First-principles data

Calculations on antifluorite Mg2Si with HSE06 hybrid DFT yield an E_form of -0.19 eV per atom. Experiment gives it a formation enthalpy of -67 kJ/mol.
With r2SCAN+D4, we obtain for wolframite-type InNbO4 an aggregate shear modulus of 68.9 GPa, an isotropic modulus of elasticity E of 184 GPa, an isotropic Poisson ratio ν of 0.333, an elastic constant C11 of 272 GPa, an elastic constant C12 of 154 GPa and an elastic constant C13 of 156 GPa.